formula; space group; system; method; remark; result; measured
ZrHfGe₂Si₂; C2; -1.5% uniaxial strain along [001]; GGA-PBEsol; -; theoretical band gap Eg 0.00 eV; -
GaAlAsSb; P3m1; on the lattice of GaAlPSb; PBE+D3; -; "isotropic shear modulus μ (Hill approximation) 34.27 GPa; modulus of elasticity (Hill average) 89.03 GPa; C11 125.0 GPa; C12 54.17 GPa; C13 39.29 GPa"; -
Zr2Ti3N5; I4/mmm; -; GGA-PBE; -; atomic volume 10.8 Å^3/atom; -
AuScO₂; P6₃/mmc; -1.5% biaxial strain in the (0001) plane; GLLB-SC; -; theoretical direct band gap 3.527 eV; -
Ru; Fm-3m; -; GGA-PBE; -; "D_calc 12.15 g/cm^3; average nearest-neighbor distance ⟨dNN⟩ 2.693 Å; cell parameter a 3.809 Å; mean distance between the ruthenium site and the 12 closest atoms 2.693 Å"; Ru (hexagonal, P63/mmc): density = 12.4 g/cm³
HfZr₂NbO₈; P4̄m2; at 12 GPa; GGA-PBEsol; -; volumetric change -5.083 %; -
ordered Sc₀.₅Ga₀.₅N; P3m1; -; HSE06; -; theoretical band gap Eg 3.29 eV; -
MoVS₄; P6̄m2; at 1.5 GPa; LDA; -; "DOS within ~0.2 eV of EF 0.498 states/eV per atom; maximum atom-resolved spin moment 0.000 Bohr magnetons"; -
hcp Pt; -; -; r²SCAN; -; atomic volume 15.5 Å^3/atom; Pt (Fm-3m): volume = 15.08 Å³/atom (diffraction)
ordered Hf₀.₂₅Ti₀.₇₅O₂; Immm; +2.25% biaxial strain in the (001) plane, other dimensions held; AM05; -; theoretical direct band gap 2.006 eV; -
anatase-type ZrO₂; -; -; r²SCAN; -; atomic volume 14.4 Å^3/atom; ZrO2 (P21/c): volume = 11.70 Å³/atom (diffraction)
SnSSe; -; sheet; GGA-PBE; doubtful; EA 5.81 eV; -
InGa₂Sb₃; Imm2; -; GGA-PBE; -; atomic volume 31.9 Å^3/atom; -
Fe₂PCl; -; sheet; vdW-DF-cx; doubtful; WF 5.55 eV; -
rock-salt ZrN; Fm3̄m; -; revPBE; -; atomic volume 12.2 Å^3/atom; volume = 11.99 Å³/atom (diffraction)
MgPbO2; P4mm; -; revPBE+D3(BJ); -; conduction-band effective mass 0.56 m0; -
HgMn₃Te₄; P3̄m1; no spin; GGA-PBE; doubtful; total energy relative to the ferromagnetically initialized calculation 510.9 meV per Mn atom; -
SiCO₄; P2₁; -; r²SCAN; -; theoretical direct band gap 7.362 eV; -
InAlO₃; R32; +2% biaxial strain in the (10-10) plane; GGA-PBEsol; -; "strain energy per atom 7.649 meV atom⁻¹; average of the two in-plane principal stresses (tension taken as positive) 6.086 GPa"; -
cubic KAlO₂; -; on the lattice of RbAlO2; HSE06; -; theoretical direct band gap 4.484 eV; -
magnetite (Fe₃O₄); -; -; SevenNet-0 (machine-learned potential); -; atomic volume 11.2 Å^3/atom; volume = 10.53 Å³/atom (10 K, diffraction)
VBGe2; R3m; -; GGA-PBEsol; -; formation energy 0.17 eV/atom; -
KLaSn₂O₆; P4/mmm; -; GGA-PBEsol; -; atomic volume 13.4 Å^3/atom; -
ordered Sn₀.₇₅Si₀.₂₅O₂; C2/m; +1% biaxial strain in the (001) plane, other dimensions held; r²SCAN; -; conduction-band effective mass 0.24 m0; -